First-principles data

maslovite (BiPtTe), (201) face
functional: r2SCAN+rVV10
E_surf: 0.80 J m-2

Cr2Ta2O11 in #11
functional: r2SCAN+U
V/N: 14.8 A^3/atom

Y3Rh3Ga8 in Immm, (001) surface
functional: DFT-r2SCAN
E_surf: 1.23 J m-2

Ti2VO5 in #15, temperature: 300, grain: 50
functional: Boltzmann equation in PET-OMat, on a structure that the potential relaxed and DFT didn't
remark: without scattering by spins
MLIP-BTE ⟨κ_lat⟩ at room temperature: 6.52 W/(m K)
lattice thermal conductivity (LTC) along the highest-LTC direction, MLFF-based BTE, 300 K: 7.34 W/(m K)
min. principal κ_L (300 K, BTE, MLIP): 5.80 W/(m K)
κ_ph anisotropy ratio (max/min, 300 K, MLFF + BTE): 1.27
average lattice thermal conductivity without isotope scattering at room temperature from the Boltzmann transport equation with a machine-learned interatomic potential: 6.54 W/(m K)
phonon thermal conductivity along a at room temperature from the BTE with MLIP force constants: 5.85 W/(m K)

ordered GaSb0.75As0.25 in #121
functional: G0W0 from HSE06 with spin-orbit coupling
signed inversion gap at the G0W0 level (negative when bands are inverted): 0.81 eV
G0W0 class margin: 0.81 eV

HfSnS3 in #62
functional: HSE06+D3
theoretical direct gap E_g^dir: 1.42 eV
theoretical band gap with SOC: 1.41 eV
ρ: 5.82 g/cm³
formation energy with respect to competing phases: -6 meV/atom
measured: density 5.578 g/cm³ (orthorhombic, calculated from X-ray cell)

Ba2CuGeSi2 in #69, (012) face
functional: DFT-r2SCAN
E_surf: 0.73 J m-2

CuHg2AlSe4 in #82
functional: r2SCAN+rVV10
ρ: 6.75 g/cm³
formation energy with respect to competing phases: 7 meV/atom
E_coh per atom: 3.00 eV per atom

cubic BaZrO3 in Pm-3m
functional: DFT-r2SCAN
total magnetic moment per atom: 0.00 Bohr magnetons per atom

Nb5Ga3 in #140
functional: DFT-r2SCAN
shear modulus μ: 85 GPa
modulus of elasticity in tension: 220 GPa

NaNiIO6 in #149
functional: AMSET without the carriers' screening of phonons (r2SCAN's bands fitted to HSE06's, with spin-orbit coupling)
fraction of hole scattering due to polar phonons in the pure crystal at 600 K: 98 %
thermoelectric power factor (PF) anisotropy ratio, best/worst axis, with hole doping optimized for the best axis (AMSET, T = 600 K): 1.2
AMSET best-axis power factor S²σ at optimal hole doping at 600 K: 3.0 μW/(cm K²)
σ (p = 10¹⁹ cm⁻³, 600 K, AMSET): 0.00 S/cm
hole drift mobility μ computed using AMSET at a carrier density of 10¹⁹ cm⁻³ and 600 K: 0.0 cm²/Vs

LiMgPdSn-type TiFeCoAl
functional: r2SCAN+rVV10
bulk modulus B: 211 GPa

Ti3Nb3Sn2 in R32, no spin
functional: DFT-r2SCAN
V/N: 18.3 A^3/atom

La4HfN5 in I4
functional: DFT-r2SCAN
theoretical band-gap energy: 0.00 eV

calcium ferrite-type MgAl2O4 in #62
functional: r2SCAN0, of the electrons alone, at long wavelengths
Δn: 0.011
index of refraction: 1.717
measured: MgAl2O4 (spinel, Fd-3m): refractive index 1.723 (at 589 nm)

Cu3SbSe4 in I-42m
functional: DFT-r2SCAN
E_f: -0.24 eV per atom
measured: formation enthalpy -178.6 kJ/mol (powder, 298 K, EMF)

Bi6TeO12 in R-3
functional: HSE06+D3
V/N: 15.1 A^3/atom

NaCdSn in #44
functional: DFT-r2SCAN
theoretical band-gap energy: 0.00 eV

Cd2MnTe3 in #156, (01-14) face
functional: r2SCAN+rVV10
E_surf: 0.42 J m-2

CaCu6Ge2 in #166, (0001) face
functional: DFT-r2SCAN
workfunction: 2.67 eV

YVO2(SeO3)2 in #39
functional: DFT-HSE06
theoretical band-gap energy: 2.54 eV
measured: band gap 2.7 eV (powder, UV-vis diffuse reflectance)

cubic perovskite BaMoO3 in Pm-3m
functional: DFT-PBEsol
V/N: 12.9 A^3/atom

w-AlN
functional: DFT-r2SCAN
lattice contribution to the thermal conductivity along a at room temperature (Boltzmann transport, r2SCAN functional): 341.58 W/(m K)
lattice thermal conductivity along the b axis at room temperature (BTE, r2SCAN): 341.58 W/(m K)
c-axis lattice thermal conductivity at room temperature from the Boltzmann transport equation with r2SCAN: 308.51 W/(m K)
Λ_50 at room temperature (phonon BTE, r2SCAN): 261.6 nm
isotropic average of the lattice thermal conductivity tensor at room temperature without isotopic disorder (phonon Boltzmann equation, r2SCAN meta-GGA): 330.86 W/(m K)
τ_4ph⁻¹/τ_tot⁻¹ for heat-carrying modes (r2SCAN-BTE, T = 300 K): 2.0 %
measured: thermal conductivity 316 W/(m K) (single crystal, 295 K), thermal conductivity 2.85 W/(cm K) (2H)

Cd3I2 in Fddd
functional: r2SCAN+D4
V/N: 37.2 A^3/atom